DFT results

## monoclinic InIBr₂ in Cm
HSE06+D3 results
frequency of the highest optical mode at Γ in the computed cell: 193.6 cm^-1

## monoclinic In₃AsS₂ in C2/m
HSE06 hybrid DFT results
mean atomic volume: 22.5 Å^3/atom

## TaNb2C2 in Immm
DFT (PBEsol) results
mean atomic volume: 12.8 Å^3/atom

## orthorhombic AuBiOSe in Cmme
DFT-LDA results
average DOS within approximately ±0.2 eV of the Fermi level: 0.034 states/eV per atom
GH: 30.24 GPa
Young's modulus (Voigt–Reuss–Hill average): 82.19 GPa
νH: 0.359
longitudinal sound velocity vl (polycrystalline): 3.532 km/s
shear sound speed (polycrystalline): 1.658 km/s

## tetragonal TiZn₃ in P4/mmm
DFT-LDA results
average DOS within approximately ±0.2 eV of the Fermi level: 0.517 states/eV per atom

## cubic TaOs₂In in Fm3̄m
MACE-MPA-0 (machine-learned potential) results
bulk modulus B0: 268 GPa

## orthorhombic PtCd₃ in Pmmm
DFT (PBEsol) results
EPC constant λ: 0.328
mean free path le of conduction electrons at room temperature: 15.48 nm

## tetragonal Ba₂MgS₂Br₂ in I4/mmm, +1% (100) biaxial strain
HSE06 hybrid DFT results
theoretical electronic band gap: 3.37 eV

## monoclinic Ag₂SiS₃ in Cc
r2SCAN meta-GGA results
minimum distance from Ag to its nearest neighbors: 2.510 Å
longest Ag bond length in the first coordination shell: 2.640 Å

## tetragonal Cd₅SSe₄ in I4̄m2
r2SCAN meta-GGA results
theoretical electronic band gap: 1.11 eV

## orthorhombic SrSnO₃ in Cmcm
PBEsol+D3 results
theoretical electronic band gap: 2.10 eV
lab value: SrSnO3 (Pnma): band gap 4.1 eV

## perovskite KZnF₃ in Pm3̄m, 5 GPa
optB88-vdW results
mean atomic volume: 13.0 Å^3/atom
lab value: KZnF3 (Pm-3m) at ambient pressure: volume 13.29 Å³/atom (diffraction)

## hexagonal BaPdGa in P6̄m2
SevenNet-l3i5 (machine-learned potential) results
remark: without LO-TO splitting
maximum zone-center phonon frequency (no LO-TO splitting): 152 cm^-1

## cubic Y₃AlN in Pm3̄m, -0.8% (111) biaxial strain
DFT (PBEsol) results
theoretical electronic band gap: 0.00 eV

## rhombohedral Ti₂SiC in R3m
DFT (PBEsol) results
remark: without LO-TO splitting
maximum zone-center phonon frequency (no LO-TO splitting): 655 cm^-1

## monoclinic Ba₂MgCdZn₂Se₆ in C2/m, -0.8% (010) biaxial strain
DFT (PBEsol) results
minimum optical phonon frequency ω_min at the Γ point (imaginary modes negative): 38.61 cm^-1
ε∞ (isotropic average): 7.171
mean long-wavelength refractive index: 2.678

## tetragonal MgScNO in P4/mmm, +1.2% uniaxial deformation along [001]
PBEsol on HSE06 bands+SOC results
mean hole mobility transverse to the applied stress at room temperature: 450.2 cm2/V·s

## monoclinic SrAlSiP₃ in P2₁
r2SCAN meta-GGA results
total (electronic + ionic) dielectric constant: 12.2

## lonsdaleite Si, -1% (112̄0) biaxial strain
QSGW results
theoretical electronic band gap: 0.79 eV
lab value: unstrained Si (4H, P63/mmc): optical gap 1.2 eV (single crystal)

## trigonal AlBN₂ in P3m1, -1% (0001) biaxial strain
PET-MAD-S 1.6 (machine-learned potential) results
lattice thermal conductivity (κxx + κyy + κzz)/3 at room temperature: 41.13 W m⁻¹ K⁻¹
phonon thermal conductivity κph in the plane normal to c at room temperature: 36.98 W m⁻¹ K⁻¹
c-axis component of the lattice thermal conductivity tensor at room temperature: 49.41 W m⁻¹ K⁻¹
average lattice thermal conductivity of the isotopically pure crystal at room temperature: 41.63 W m⁻¹ K⁻¹

## cubic TiCo₃B in Pm3̄m
HSE06 hybrid DFT results
remark: without LO-TO splitting
maximum zone-center phonon frequency (no LO-TO splitting): 742 cm^-1

## V3MoRu2 in P4/mmm
r2SCAN meta-GGA results
phonon-induced electrical resistivity parallel to the basal plane at room temperature: 48.95 μΩ·cm
c-axis electron-phonon resistivity at room temperature: 55.05 μΩ·cm
EPC constant λ: 0.973
mean free path le of conduction electrons at room temperature: 3.605 nm

## trigonal TaWSe₃Te in P3m1
TASK results
average DOS within approximately ±0.2 eV of the Fermi level: 0.437 states/eV per atom

## monoclinic Co₂Fe₃ in C2/m, +2.4% (001) biaxial strain
r2SCAN+SOC results
average DOS within approximately ±0.2 eV of the Fermi level: 0.449 states/eV per atom
largest atomic spin magnetic moment: 2.836 μ_B
magnitude of the largest atomic orbital magnetic moment: 0.073 μ_B